First-principles data

Crystal & Symmetry & Case & Method & Remark & Result & measured \\
\hline
Er2CoGa3 & P6_3/mmc & (11-21) surface plane & DFT-r2SCAN & - & surface energy 1.49 J/m2 & - \\
Al2CS & I-42d & Ca on Al's site & the study of a defect (r²SCAN, against HSE06's band edges) & - & defect's formation energy in mid-gap, under the growth that favours it 4.36 eV & - \\
Ti6IrGa & Pm-3 & (210) surface & RPBE & - & adsorption energy of H by RPBE -0.998 eV & - \\
petedunnite (CaZnSi2O6) & C2/c & - & an optimally tuned hybrid (PBE-based) & - & tuned share of exact exchange at short range 34.1 %; spread of the Wannier function that it's tuned on 0.88 Å² & - \\
α-NaFeO2-type potassium bismuth sulfide & - & - & G0W0 with spin-orbit coupling & - & calculated band gap 1.78 eV & optical gap 1.55 eV (at room temperature, by diffuse reflectance, on a powder) \\
Cu2HgSiTe3Se & Cm & - & DFT-r2SCAN & - & volume 26.6 Å³/atom & - \\
low-temperature monoclinic BaBiO3 & P21/c & - & DFT-r2SCAN & - & mean surface energy of the equilibrium shape 0.683 J/m²; share of the equilibrium shape on its main form of face 27 %; flatness of the equilibrium shape 1.08; elongation of the equilibrium shape 1.02; sphericity of the equilibrium shape 0.95; formation energy of a 5 nm particle -1.905 eV per atom & - \\
B2 MgAg & - & - & DFT-r2SCAN & - & density 6.09 g/cm³; energy above competing phases -29 meV/atom; cohesive energy 2.50 eV/atom; states at Fermi level 0.27 per eV per atom & density 6.042 g/cm³ (single crystal, 298 K) \\
cubic ruthenium ditelluride & - & (201) surface plane & DFT-r2SCAN & - & surface energy 1.17 J/m2 & - \\
IrBe & Pm-3m & (110) surface & DFT-r2SCAN & on (110), next to Be and Ir & barrier to splitting gaseous N2 in r2SCAN 0.83 eV; energy of N2's fragments side by side in r2SCAN -0.78 eV & - \\
LaTa2Sb(PO4)4(SO4)2 & P1 & - & DFT-HSE06 & - & volume 15.4 Å³/atom & - \\
terbium tantalate & P2/c & - & DFT-HSE06 & - & formation energy -3.39 eV/atom & - \\
PtGa & P6_3/mmc & - & DFT-PBEsol & - & bulk modulus 160 GPa & - \\
ordered Hf0.5Ti0.5N & R-3m & - & r²SCAN+rVV10 & - & net magnetic moment 0.00 μB/atom & - \\
zinc-blende ZnS & F-43m & - & the study of doping limits (r²SCAN, against HSE06's band edges) & - & n-type doping limit below the conduction-band bottom 0.12 eV; p-type doping limit above the valence-band top -0.36 eV & - \\
příbramite (copper antimony diselenide) & Pnma & - & DFT-HSE06 & - & calculated band gap 1.20 eV & optical gap 1.04 eV (taken as an indirect gap, at an unstated temperature, by diffuse reflectance, on a powder) \\